| Crystal | Symmetry | Case | Functional | Remark | Result | experimental value |
|---|---|---|---|---|---|---|
| tetragonal AgCo<sub>2</sub>Ni | P4mm | same cell size and shape as FeCo<sub>2</sub>Ni | PBE | - | bare c-axis plasma frequency ω<sub>p</sub>,c 5.535 eV; ρ × λ (directional average) 6.539 10⁻¹⁶ Ω m²; product of resistivity and electron mean free path in the ab plane 5.611 10⁻¹⁶ Ω m²; ρ × λ parallel to the c axis 9.774 10⁻¹⁶ Ω m² | - |
| monoclinic SrSeS | Cc | - | MACE-MPA-0 (machine-learned potential) | - | bulk elastic modulus 35 GPa | - |
| titanium disulfide | - | 2D form | PBE | - | electron affinity χ 5.72 eV | - |
| rhombohedral ScBiFe<sub>2</sub>O<sub>6</sub> | R3 | - | LDA | doubtful | average electron effective mass 4.40 m_e | - |
| trigonal Bi<sub>2</sub>SbS<sub>3</sub> | P3m1 | - | LDA | - | cell volume per atom 25.1 Å^3/atom | - |
| monoclinic GeSSe | Pc | - | r2SCAN | - | average electron effective mass 0.50 m_e | - |
| orthorhombic AlPb<sub>2</sub>TaO<sub>6</sub> | Amm2 | - | r²SCAN+rVV10 | - | formation enthalpy -2.48 eV/atom | - |
| orthorhombic Li<sub>2</sub>CoSnS<sub>4</sub> | Fmm2 | - | PBEsol | - | total magnetic moment per atom 0.00 μB/atom | - |
| orthorhombic MnCoFe<sub>6</sub> | Pmm2 | - | PBEsol | - | cell volume per atom 9.9 Å^3/atom | - |
| wurtzite InAs | P63mc | - | HSE06 | - | theoretical bandgap 0.22 eV | InAs (wurtzite, P63mc): band gap = 0.44 eV (nanostructure, 300 K, polarized photocurrent spectroscopy) |
| tetragonal Pb<sub>2</sub>TiNbO<sub>6</sub> | P4/mmm | - | r2SCAN | - | cell volume per atom 12.8 Å^3/atom | - |
| alpha-cesium chloride | Pm-3m | biaxial ε<sub>∥</sub> = +1.5%, (110) plane | GW (G0W0@PBE) | - | theoretical direct band gap 7.392 eV | unstrained CsCl (Pm-3m): band gap = 8.4 eV (approximate, exciton absorption not clearly separated, optical absorption) |
| orthorhombic SnSi<sub>3</sub>O<sub>8</sub> | Cmmm | biaxial ε<sub>∥</sub> = +2%, (001) plane | PBE | - | average electron effective mass 0.33 m_e | - |
| Cs2HfF6 | Fm-3m | at 5 GPa | PBEsol | without LO-TO splitting | ω<sub>max</sub>(Γ) 598 cm^-1 | - |
| C2Ge5Si5 | P3m1 | - | PET-OMat-S (machine-learned potential) | without LO-TO splitting | ω<sub>max</sub>(Γ) 812 cm^-1 | - |
| CaCu5-type LaCo<sub>5</sub> | - | biaxial ε<sub>∥</sub> = +2%, (0001) plane | PBE | - | density of states within about 0.2 eV of the Fermi energy 1.713 states/eV per atom; spin polarization near E<sub>F</sub> -81.06 %; maximum local spin moment 1.549 μ_B; strain energy 4.947 meV/atom; ⟨σ<sub>∥</sub>⟩ (tension positive) 2.514 GPa | unstrained LaCo5 (P6/mmm): ordered moment = 1.6 μB (for Co, 293 K, time-of-flight neutron powder diffraction) |
| rhombohedral GeSi<sub>7</sub> | R3 | biaxial ε<sub>∥</sub> = -1.5%, (0001) plane | LDA | - | density of states within about 0.2 eV of the Fermi energy 0.133 states/eV per atom | - |
| tetragonal Ba<sub>2</sub>ScNbO<sub>6</sub> | P4/mmm | biaxial ε<sub>∥</sub> = -2%, (001) plane | PBEsol | doubtful | average electron effective mass 0.42 m_e | - |
| rhombohedral Cd<sub>6</sub>SSe<sub>5</sub> | R3 | - | BLYP | doubtful: it includes the strain energy of another functional's geometry | formation enthalpy -0.65 eV/atom | - |
| rhombohedral CsGa<sub>7</sub> | R-3m | - | PET-OMat-S (machine-learned potential) | - | cell volume per atom 24.0 Å^3/atom | volume = 22.97 Å³/atom (diffraction) |
| cubic YTlNi<sub>6</sub>O<sub>8</sub> | Pm-3 | - | PBE+U | - | total magnetic moment per atom 0.59 μB/atom | - |
| hexagonal IrPd<sub>3</sub> | P-6m2 | same cell size and shape as IrRh<sub>3</sub> | LDA | - | density of states at the Fermi energy 1.629 states/eV per atom | - |
| vacancy-ordered double perovskite cesium tellurium iodide | - | - | LDA | - | theoretical bandgap 0.99 eV | optical gap = 1.52 eV (optical) |
| hexagonal silicon carbide | P6<sub>3</sub>/mmc | - | GFN1-xTB (tight binding) | - | average electron effective mass 0.65 m_e | SiC (alpha, wurtzite, P63mc): electron mass = 0.6 m_e (300 K) |